Simulation summary

| Compound | Space group | System | measured | Theory | Remark | net magnetization [Bohr magnetons per atom] |
|---|---|---|---|---|---|---|
| PbMn₂Br₆ | #12 | - | - | optB86b-vdW+U | - | 1.1 |
| CoNi₂Cu₂ | #5 | - | - | DFT (r2SCAN) | - | 0.6 |
| In₂CrTeO₈(010) | #65 | slab thickness = 3.4 Å | - | DFT (r2SCAN) | - | 0.2 |
| TiVC₂ | - | (11-20) thin film, roughly 7 angstroms thick, using the ordered phase's crystallographic axes | - | DFT (r2SCAN) | - | 0.2 |
| Mn₄PdNi₅ | #47 | - | - | DFT (PBEsol) | - | 1.7 |
| CrPd₄(001) | #87 | slab thickness = 5.8 Å | - | r²SCAN+rVV10 | not the ground state | 0.7 |
| Ti₂PdCu₂Zn₂ | #166 | - | - | hybrid DFT (HSE06) | - | 0.2 |
| gadolinium diboride (GdB₂) | - | (11-20) thin film, ~8 Å thick, outermost Gd replaced by Hf | - | DFT (r2SCAN) | - | 1.4 |
| Fe2CoPt3 | - | (010) film, about 11 Å thick ({110} on the underlying tetragonal axes), with Mn for the outermost Fe | - | DFT (PBEsol) | - | 1.6 |
| Ca₃Co₄Ga₂(010) | #12 | slab thickness = 6.1 Å | - | DFT (PBEsol) | - | 0.4 |
| Hf2TiCrC4 | C2/m | - | - | DFT (PBEsol) | - | 0.2 |
| MnNi₂(001) | #141 | slab thickness = 16.2 Å | - | HSEsol | - | 1.8 |
| CaCoMnGe₂(100) | #119 | slab thickness = 3.9 Å | - | PBEsol+SOC | - | 0.8 |
| FeBi2 | I4/mcm | (101) surface, 8.7 Å film | - | hybrid DFT (HSE06) | - | 1.0 |
| CoCuAl₅ | #160 | - | - | vdW-DF-C09 | - | 0.1 |
| Li₃UO₄(100) | #139 | slab thickness = 6.7 Å | - | DFT (PBEsol) | - | 0.1 |
| La₂NiTiO₆(11-20) | #148 | slab thickness = 5.6 Å | - | hybrid DFT (HSE06) | not the ground state | 0.2 |
| CsCl-type zirconium cobalt(110) | - | slab thickness = 6.7 Å | - | DFT (r2SCAN) | not the ground state | 0.2 |
| Co₆BSn₂ | #225 | - | - | BEEF-vdW | - | 0.4 |
| FeRuAg₂O₈ | #82 | - | - | OFR2 | - | 0.1 |
| CoPd₃Zr₂Si₄ | #21 | - | - | TPSS | - | 0.1 |
| RuRh₂Co(11-20) | #166 | slab thickness = 6.6 Å | - | DFT (PBEsol) | - | 0.5 |
| TaNb₃Mn₂Ru₆ | #107 | - | - | MS-PBEl | - | 0.7 |
| UPdIn(10-10) | #189 | slab thickness = 6.2 Å | - | DFT (PBEsol) | - | 1.0 |
| RuFeIr₄(110) | #47 | slab thickness = 4.4 Å | - | DFT (r2SCAN) | doubtful: the cells may be in different spin or electronic states, so their differences needn't come from the stated change | 0.5 |
| CoPt₃ | #166 | - | Co0.25Pt0.75 (Pm-3m): saturation moment per atom = 0.61 μB | DFT (r2SCAN) | - | 0.8 |
| CoNiCu(110) | #99 | slab thickness = 5.2 Å | - | HISS | - | 0.9 |
| Mg2NiO3 | P-3m1 | (11-20) surface, 7.5 Å film | - | hybrid DFT (HSE06) | - | 0.3 |
| Zr₂FeIn(110) | #123 | slab thickness = 4.4 Å | - | DFT (PBEsol) | doubtful | 0.0 |
| Co₃Pd(100) | #139 | slab thickness = 7.2 Å | - | hybrid DFT (HSE06) | doubtful: the run may have ended in a false, metastable or unconverged electronic or spin state | 1.6 |
| Fe9AlGa2 | P-3m1 | - | - | DFT (PBEsol) | - | 1.7 |
| Ni₅O₈(100) | #12 | slab thickness = 13.5 Å | - | DFT (r2SCAN) | not the ground state | 0.3 |